DFT results

We ran r2SCAN+rVV10 on orthorhombic Al₂In₂As₃P in #25 (remark: doubtful: it includes the strain energy of another functional's geometry) and found that its energy relative to the Fmm2 order is 0.204 meV/atom.

We ran PBEsol on orthorhombic FeAs₂ in #58 and found that its energy of formation is -0.34 eV/atom. As measured, it has a formation enthalpy of -86 kJ/mol (powder, high-temperature calorimetry by Stolyarova).